orthorhombic Cl1 Ga6 P5 S1 (Pmn21, No. 31) by HSE06 → computed smallest valence-to-conduction band separation at the same k-point 2.42 eV
orthorhombic La1 P6 Si2 (Cmc21, No. 36) by HSE06 → computed smallest valence-to-conduction band separation at the same k-point 1.44 eV
tetragonal sodium zinc antimonide (P4/nmm, No. 129) by r²SCAN+rVV10 → volume per atom 23.8 Å³/atom; vs observed: volume 24.61 Å³/atom (diffraction)
CrB-type tungsten monoboride by r²SCAN → computed band gap 0.00 eV; vs observed: band gap 0 eV (a metal, no gap)
orthorhombic Po3 Rh1 (Pnma, No. 62) by r²SCAN+D4 → computed band gap 0.00 eV
tetragonal Ca1 Ce1 F8 Li2 (I-4, No. 82) by r²SCAN+rVV10 → crystal density 3.96 g cm⁻³, signed distance to the hull of all other phases (positive above) -17 meV atom⁻¹, E_coh 5.24 eV per atom
rhombohedral C2 N2 Nb1 Zr3 (R-3m, No. 166) by r²SCAN → lowest of the three principal plasma energies 5.73 eV, solar absorptance αs (flat surface) 33 %, quasi-static Q_LSPR (−ε1/ε2) at 800 nm 3.50, optical reflectivity at a wavelength of 800 nm 88 %, visible light transmission (VLT) at 10 nm film thickness 71 %, variation of reflectance R with polarisation at 800 nm 4 points
hexagonal As1 C1 Ta2 (P63/mmc, No. 194) by phonons alone in PBEsol, at 300 K → electron mean free path at 300 K 8.4 nm
CdAlBr4 (P-3) by r²SCAN+rVV10 → magnetic moment 0.00 Bohr magnetons per atom
rock-salt titanium mononitride (Fm-3m, No. 225) by PBEsol → Allen–Dynes logarithmic average frequency 36.2 meV, London penetration depth λL in the clean limit 32 nm, clean-limit coherence length 71 nm, relative spread of the superconducting gap Δk across the Fermi surface 41 %, electron–phonon coupling constant times mean square phonon energy 1252 meV²
monoclinic Ba2 Bi1 S4 Tl1 (C2/m, No. 12) by r²SCAN+rVV10 → maximum eigenvalue of the hole effective-mass tensor 0.61 m₀, energy separation between the highest and second-highest valence bands at the VBM k-point 0.18 eV, minimum energy separation to the next conduction band for states near the CBM 0.00 eV, minimum splitting between the top two valence bands near the VBM 0.13 eV, mean effective mass m* of the heavier charge carrier 0.38 m₀
KAuTe (Cmcm), temperature: 600, doping: 20 by r²SCAN's bands with HSE06's correction to the gap (without spin-orbit coupling) → computed bandgap used in the calculation (negative if the bands overlap) 1.54 eV
RbNa2HF2 (I-4m2) by r²SCAN → ΔHf -1.98 eV per atom
Heusler Ru2MnGa by r²SCAN → net transport spin polarization along the majority-spin direction 0.0 %, minimum plasma energy ħω_p over all directions 2.99 eV, maximum plasma frequency over all directions 2.99 eV, ρ × λ 18.6 10⁻¹⁶ Ω m², product of bulk resistivity and mean free path along the most favourable axis 18.6 10⁻¹⁶ Ω m², worst-axis ρλ product 18.6 10⁻¹⁶ Ω m²
PtZnGa (F-43m) by r²SCAN → solar absorptance αs (flat surface) 21 %, quasi-static Q_LSPR (−ε1/ε2) at 633 nm 2.41, optical reflectivity at a wavelength of 633 nm 86 %, visible light transmission (VLT) at 10 nm film thickness 39 %, variation of reflectance R with polarisation at 633 nm 0 points, ⟨ε2^inter⟩ (λ = 800–2500 nm) 25.6
triclinic Rb1 S8 W4 (P-1, No. 2) by r²SCAN+rVV10 → magnetic moment 0.00 Bohr magnetons per atom
cubic Hg3 Pb4 (I-43d, No. 220) by a learned potential, quasi-harmonic to first order, on a structure that the potential relaxed and DFT didn't → direction-averaged linear CTE at 300 K (MLIP) 24.6 10⁻⁶/K, Grüneisen parameter γ at 300 K (MLIP) 2.31, thermal pressure coefficient at 300 K from a machine-learning potential 3.44 MPa/K, linear thermal expansion coefficient along the a axis at 300 K from a machine-learning potential 24.6 10⁻⁶/K, linear thermal expansion coefficient along the b axis at 300 K from a machine-learned potential 24.6 10⁻⁶/K, linear thermal expansion coefficient αc at 300 K calculated with a machine learning interatomic potential 24.6 10⁻⁶/K
trigonal Ba11 F21 Sb3 Te5 (P3m1, No. 156) by HSE06+D3 → volume per atom 22.1 Å³/atom
orthorhombic H1 Na2 Sb1 Sr1 (Pmma, No. 51) by HSE06 → computed smallest valence-to-conduction band separation at the same k-point 1.72 eV, computed electronic band gap Eg with SOC included 0.85 eV
rhombohedral Cs2 F6 Ga1 Na1 (R-3m, No. 166) by r²SCAN+rVV10 → computed smallest valence-to-conduction band separation at the same k-point 7.39 eV
cubic Cs3 F1 Pt1 (Pm-3m, No. 221) by r²SCAN+rVV10 → volume per atom 34.8 Å³/atom
trigonal Ca1 F6 Hg1 Pb1 (P3m1, No. 156) by r²SCAN → volume per atom 15.0 Å³/atom
rhombohedral Ba1 Mg4 Sb2 Te2 (R-3m, No. 166) by r²SCAN, averaged at 300 K → direction-averaged hole mass 0.96 m₀
β-VO(PO4) (Pnma) by r²SCAN → largest eigenvalue of κ_lat (r2SCAN, phonon BTE, T = 300 K) 9.36 W m⁻¹ K⁻¹, phonon mean free path at 50% cumulative lattice thermal conductivity at 300 K (BTE, r2SCAN) 15.9 nm, mean κ_lat at 300 K with no phonon–isotope scattering (r2SCAN phonon BTE) 5.35 W m⁻¹ K⁻¹, four-phonon contribution to the total scattering rate of heat-carrying phonons at 300 K (BTE, r2SCAN) 11 %
rhombohedral Ge1 N6 Th2 W1 (R3, No. 146) by r²SCAN → signed distance to the hull of all other phases (positive above) 132 meV atom⁻¹
tetragonal yttrium oxyiodide (P4/nmm, No. 129) by r²SCAN+rVV10 → volume per atom 23.6 Å³/atom
monoclinic Al1 H6 I3 N2 (C2/m, No. 12) by HSE06+D3 → computed band gap 3.32 eV
CaPtH2 (P4/mmm) by r²SCAN → volume per atom 12.0 Å³/atom
ZnNbVO6 (Cm) by r²SCAN → crystal density 4.85 g cm⁻³, signed distance to the hull of all other phases (positive above) 56 meV atom⁻¹, E_coh 5.74 eV per atom
γ′-gallium(II) selenide (R-3m, No. 166) by HSE06 → computed smallest valence-to-conduction band separation at the same k-point 1.71 eV; vs observed: GaSe (ε, P-6m2): smallest direct gap 2.13 eV (single crystal, 4.2 K, magneto-optical absorption)
ScCo3B2 (P6/mmm) by r²SCAN → crystal density 6.69 g cm⁻³, signed distance to the hull of all other phases (positive above) 9 meV atom⁻¹, E_coh 5.56 eV per atom, density of states at the Fermi energy 0.34 per eV per atom
orthorhombic K1 P1 Sr1 (Pnma, No. 62) by r²SCAN → ΔHf -0.92 eV per atom